Computed values

At the r²SCAN level, the cobalt titanium sulfide CoTi₃S₆ [R-3] (remark: the magnetic order is undecided) shows a maximum atomic magnetic moment μ_max of 1.78 μ_B, a saturation magnetic polarisation Js of 0.00 T, a magnitude of the spin polarization at the Fermi level of 0.0 % and an energy of the lowest non-ferromagnetic order relative to the ferromagnetic state of -2 meV per magnetic atom. As measured, CoTi3S6 (phase not stated) has a saturation moment per atom of 0.05 μB (saturation moment, per intercalated metal atom). At the r²SCAN level, Co6IrPt [Fm-3m] shows a maximum atomic magnetic moment μ_max of 2.13 μ_B, a saturation magnetic polarisation Js of 1.61 T, a magnitude of the spin polarization at the Fermi level of 65 % and an energy of the lowest non-ferromagnetic order relative to the ferromagnetic state of 145 meV per magnetic atom. According to r2SCAN+U+rVV10, the sodium chromium fluoride Na₂CrF₄ [P2₁/c] (remark: the magnetic order is undecided) has a maximum atomic magnetic moment μ_max of 3.09 μ_B, a saturation magnetic polarisation Js of 0.54 T and an energy of the lowest non-ferromagnetic order relative to the ferromagnetic state of 0.0 meV per magnetic atom. At the r2SCAN+U level, MnB₂O₄ [C222] shows a maximum atomic magnetic moment μ_max of 4.40 μ_B, a saturation magnetic polarisation Js of 0.00 T and an energy of the lowest non-ferromagnetic order relative to the ferromagnetic state of -4 meV per magnetic atom. At the r²SCAN level, the rubidium lithium osmium oxide RbLiOs₂O₆ [P-31m] shows a maximum atomic magnetic moment μ_max of 1.25 μ_B, a saturation magnetic polarisation Js of 0.00 T and an energy of the lowest non-ferromagnetic order relative to the ferromagnetic state of -391 meV per magnetic atom. At the r²SCAN level, Er2Ti2ReSi3 [I4/m] (remark: 4f moments left out) shows a maximum atomic magnetic moment μ_max of 0.92 μ_B, a saturation magnetic polarisation Js of 0.00 T, a magnitude of the spin polarization at the Fermi level of 0.0 % and an energy of the lowest non-ferromagnetic order relative to the ferromagnetic state of -27.7 meV per magnetic atom. According to r2SCAN+U, TiNaSi₂O₆ [C2/c] has a maximum atomic magnetic moment μ_max of 0.71 μ_B, a saturation magnetic polarisation Js of 0.00 T and an energy of the lowest non-ferromagnetic order relative to the ferromagnetic state of -1 meV per magnetic atom. At the GGA-PBE level, the barium erbium cobalt oxide BaEr₂CoO₅ [Immm] (remark: 4f moments left out) shows a maximum atomic magnetic moment μ_max of 1.92 μ_B, a saturation magnetic polarisation Js of 0.00 T, a magnitude of the spin polarization at the Fermi level of 0.0 % and an energy of the lowest non-ferromagnetic order relative to the ferromagnetic state of -7 meV per magnetic atom. At the r2SCAN+U level, LaBiCo2O6 [P4mm] shows a maximum atomic magnetic moment μ_max of 2.76 μ_B, a saturation magnetic polarisation Js of 0.00 T and an energy of the lowest non-ferromagnetic order relative to the ferromagnetic state of -198 meV per magnetic atom. At the r²SCAN level, Li2PdF4 [I4/mmm] shows a maximum atomic magnetic moment μ_max of 1.24 μ_B, a saturation magnetic polarisation Js of 0.00 T and an energy of the lowest non-ferromagnetic order relative to the ferromagnetic state of -347 meV per magnetic atom. According to r²SCAN, the strontium ruthenium oxide SrRu₄O₈ [I4/m] has a maximum atomic magnetic moment μ_max of 0.20 μ_B, a saturation magnetic polarisation Js of 0.11 T, a magnitude of the spin polarization at the Fermi level of 7 % and an energy of the lowest non-ferromagnetic order relative to the ferromagnetic state of 4 meV per magnetic atom. At the r2SCAN+U level, MnCr2VO8 [Imm2] shows a maximum atomic magnetic moment μ_max of 2.67 μ_B, a saturation magnetic polarisation Js of 0.81 T, a magnitude of the spin polarization at the Fermi level of 100 % and an energy of the lowest non-ferromagnetic order relative to the ferromagnetic state of 11 meV per magnetic atom. According to r2SCAN+U, chromium(IV) oxide (CrO₂) [Pnma] has a maximum atomic magnetic moment μ_max of 1.88 μ_B, a saturation magnetic polarisation Js of 0.75 T, a magnitude of the spin polarization at the Fermi level of 100 % and an energy of the lowest non-ferromagnetic order relative to the ferromagnetic state of 68 meV per magnetic atom. Measurements on CrO2 (rutile, P42/mnm) find a saturation magnetisation of 0.647 T (293 K). According to r2SCAN+rVV10, Th₂OCl [P4/nmm] has a maximum atomic magnetic moment μ_max of 0.17 μ_B, a saturation magnetic polarisation Js of 0.00 T, a magnitude of the spin polarization at the Fermi level of 0.0 % and an energy of the lowest non-ferromagnetic order relative to the ferromagnetic state of -22.5 meV per magnetic atom. According to r²SCAN, Mn₂BeGa intermetallic [Fm-3m] has a maximum atomic magnetic moment μ_max of 3.42 μ_B, a saturation magnetic polarisation Js of 1.56 T, a magnitude of the spin polarization at the Fermi level of 11 % and an energy of the lowest non-ferromagnetic order relative to the ferromagnetic state of 105 meV per magnetic atom. At the r2SCAN+U level, the manganese fluoride Mn₂F₇ [C2] (remark: the magnetic order is undecided) shows a maximum atomic magnetic moment μ_max of 3.28 μ_B, a saturation magnetic polarisation Js of 0.11 T and an energy of the lowest non-ferromagnetic order relative to the ferromagnetic state of 0.0 meV per magnetic atom. According to r2SCAN+rVV10, the zirconium vanadium fluoride ZrVF₆ [R-3] has a maximum atomic magnetic moment μ_max of 2.23 μ_B, a saturation magnetic polarisation Js of 0.00 T and an energy of the lowest non-ferromagnetic order relative to the ferromagnetic state of -1 meV per magnetic atom. At the r²SCAN level, Cs2Mn2Au15 [R-3m] shows a maximum atomic magnetic moment μ_max of 4.42 μ_B, a saturation magnetic polarisation Js of 0.00 T, a magnitude of the spin polarization at the Fermi level of 0.0 % and an energy of the lowest non-ferromagnetic order relative to the ferromagnetic state of -66 meV per magnetic atom. At the r²SCAN level, Eu₄N₃Cl [R-3m] (remark: the magnetic order is undecided) shows a maximum atomic magnetic moment μ_max of 6.43 μ_B, a saturation magnetic polarisation Js of 2.04 T, a magnitude of the spin polarization at the Fermi level of 100 % and an energy of the lowest non-ferromagnetic order relative to the ferromagnetic state of 1 meV per magnetic atom. According to r²SCAN, Cu4Mn5F18 [C2] has a maximum atomic magnetic moment μ_max of 4.10 μ_B, a saturation magnetic polarisation Js of 0.75 T and an energy of the lowest non-ferromagnetic order relative to the ferromagnetic state of -13 meV per magnetic atom. According to r2SCAN+U, the strontium chromium oxide Sr₃Cr₁₀O₁₆ [Cmm2] (remark: the magnetic order is undecided) has a maximum atomic magnetic moment μ_max of 2.98 μ_B, a saturation magnetic polarisation Js of 0.00 T and a magnitude of the spin polarization at the Fermi level of 1 %. According to r2SCAN+U+rVV10, cesium trichlorovanadate(II) (CsVCl₃) [P6₃/mmc] has a maximum atomic magnetic moment μ_max of 2.44 μ_B, a saturation magnetic polarisation Js of 0.00 T and an energy of the lowest non-ferromagnetic order relative to the ferromagnetic state of -120 meV per magnetic atom. As measured, it has an ordered moment of 1.97 μB (for V, neutron diffraction). At the r2SCAN+rVV10 level, the potassium nickel ruthenium hydride K₂NiRuH₆ [Fm-3m] shows a maximum atomic magnetic moment μ_max of 1.29 μ_B, a saturation magnetic polarisation Js of 0.00 T and an energy of the lowest non-ferromagnetic order relative to the ferromagnetic state of -119.2 meV per magnetic atom. At the GGA-PBE level, the uranium manganese germanide UMn₂Ge₂ [I4/mmm] shows a maximum atomic magnetic moment μ_max of 2.15 μ_B, a saturation magnetic polarisation Js of 0.19 T, a magnitude of the spin polarization at the Fermi level of 66 % and an energy of the lowest non-ferromagnetic order relative to the ferromagnetic state of -56 meV per magnetic atom. When it is measured, the net moment is 1.2 μB/atom (roughly, at a low temperature, by pulsed-field magnetisation, on a single crystal).